Computed values

HSE06 predicts that a neutral vacancy on the tellurium sublattice (V_Te) (3-fold site) in a sheet of Sb₂Te₃ (simulation box of 35 atoms) has an EA of 4.4 eV.
When SiO2 (P3121) is measured, the volume is 12.56 Å³/atom (diffraction). PBE predicts that low quartz (SiO₂) has an average volume per atom of 13 A^3/atom.